First-principles data

compound	space group	system	functional	remark	result	lab value
Hf3Sn3N8	R-3m	-	PET-MAD-S 1.6 (machine-learned potential)	-	volume 13.1 Å³/atom	-
TaZrCSi	P4/mmm, no. 123	-	MACE-MPA-0 (machine-learned potential)	-	shear modulus (Hill average) 99.47 GPa; Young's modulus (Hill average) 250.0 GPa; elastic constant C11 325.5 GPa; elastic constant C12 186.2 GPa; elastic constant C13 56.26 GPa; elastic constant C33 313.9 GPa	-
SnPbCu2S5	P3m1, no. 156	-	rev-vdW-DF2	-	formation energy -0.29 eV/atom	-
Al4TaTi	Imma, no. 74	-	MACE-MPA-0 (machine-learned potential)	-	lowest optical phonon at the zone centre (negative if imaginary) 83.78 cm⁻¹	-
alpha-PbO2-type tin dioxide	Pbcn, no. 60	-	r2SCAN	-	volume 11.9 Å³/atom	SnO2 (P42/mnm): volume 11.97 Å³/atom (diffraction)
Zr2SrBaO6	Fm-3m, no. 225	-	PBEsol	-	lattice constant a 8.326 Å; density 5.793 g/cm³; mean distance to the nearest neighbour 2.254 Å; shortest distance from Ba to its first shell of neighbours 2.944 Å; longest distance from Ba to its first shell of neighbours 2.944 Å	-
rutile-type tungsten dioxide	-	-	PW91	-	volume 11.3 Å³/atom	WO2 (P21/c): volume 11.09 Å³/atom (diffraction)
Sc2BiAlO6	R3	-	HSE06	-	theoretical band gap 3.63 eV	-
RuSc3C4	Immm, no. 71	-	PBEsol	-	theoretical band gap 0.00 eV	-
Cu2Co	P-3m1, no. 164	-	PBEsol	-	lattice constant a 2.476 Å; lattice constant c 6.210 Å; density 9.366 g/cm³; mean distance to the nearest neighbour 2.476 Å	-
AlGa6P3As4	R3m, no. 160	+1.5% uniaxial strain along [11-20]	PBEsol	-	electron effective mass 0.16 m_e	-
CrFe3O6	R3	-	r2SCAN	-	largest spin moment on one atom 4.040 μB	-
rock-salt ZnO	Fm-3m	-	LDA	-	volume 9.3 Å³/atom	ZnO (P63mc): volume 11.90 Å³/atom (293 K, diffraction)
VZn2AsO7	C2/m, no. 12	C2/m order with 100% unlike pairs	PET-OMat-S (machine-learned potential)	-	bulk modulus 110 GPa	-
HfZrN2	P-6m2	-	PET-OMAD-S (machine-learned potential)	-	bulk modulus 236 GPa	-
Zn3CdO4	Amm2, no. 38	-0.5% biaxial strain in the (001) plane	PET-OMAD-S (machine-learned potential)	-	energy relative to the unstrained cell 0.157 meV/atom; mean in-plane stress, positive in tension -0.403 GPa	-
NiPt2ZrGe4	Pm, no. 6	-	PBEsol	-	lattice constant a 5.793 Å; lattice constant b 3.763 Å; lattice constant c 6.044 Å; density 10.47 g/cm³; mean distance to the nearest neighbour 2.476 Å; β of the conventional cell 91.27 °	-
CrTaCN	Pmm2, no. 25	-	PBEsol	-	density of states within about 0.2 eV of the Fermi level 0.198 states/eV per atom; mean Fermi velocity 3.166 10⁵ m/s	-
GeSi4C5	R3m, no. 160	-	GFN1-xTB (tight binding)	-	volume 11.5 Å³/atom	-
Cd2SSe	R3m, no. 160	+3.6% shear strain between [11-20] and [0001]	Stillinger-Weber (force field)	-	energy relative to the unstrained cell 3.555 meV/atom; shear stress 1.196 GPa	-
NbZn3	Pm-3m	on the lattice of VZn3	PBE	-	density of states within about 0.2 eV of the Fermi level 0.307 states/eV per atom; mean Fermi velocity 5.971 10⁵ m/s; shear modulus (Hill average) 103.9 GPa; Young's modulus (Hill average) 263.3 GPa; elastic constant C11 281.0 GPa; elastic constant C12 142.6 GPa	-
BaHg2PAs	P4mm	-	r2SCAN	-	theoretical band gap 0.00 eV	-
Sr3Zr2NbO9	P-3m1	+0.75% uniaxial strain along [11-20]	PBEsol	-	density of states within about 0.4 eV of the Fermi level 0.194 states/eV per atom	-
SnGeO4	P2_1/c, no. 14	-1.6% biaxial strain in the (001) plane	PBEsol	-	volume 9.7 Å³/atom	-
monoclinic hafnium oxide	-	-	r2SCAN+D3(BJ)	-	energy relative to the P42/nmc structure -43.61 meV/atom	-
Zn2SSe	P3m1, no. 156	-	PBEsol0	-	theoretical band gap 3.26 eV	-
Ga2ScBN4	Pm, no. 6	on the lattice of ScAl2BN4	PBE	-	theoretical smallest direct gap 2.723 eV	-
PtPdCo	P3m1, no. 156	on the lattice of CoPdNi	PBE	-	mean distance to the nearest neighbour 2.515 Å; mean distance from the Pt site to its 12 nearest neighbours 2.635 Å	-
PbSi4CGe4	R3m, no. 160	-	r2SCAN+rVV10	-	density of states within about 0.2 eV of the Fermi level 0.217 states/eV per atom	-
Zr2CSi	Pmmn, no. 59	at 1.5 GPa	LAK	-	density of states within about 0.2 eV of the Fermi level 0.207 states/eV per atom	-
SnZrSe4	P2/m, no. 10	-	PBE+D3(BJ)	without LO-TO splitting	highest zone-center phonon 244 cm-1	-
AlAg	R-3m, no. 166	-	AM05	-	volume 16.3 Å³/atom	-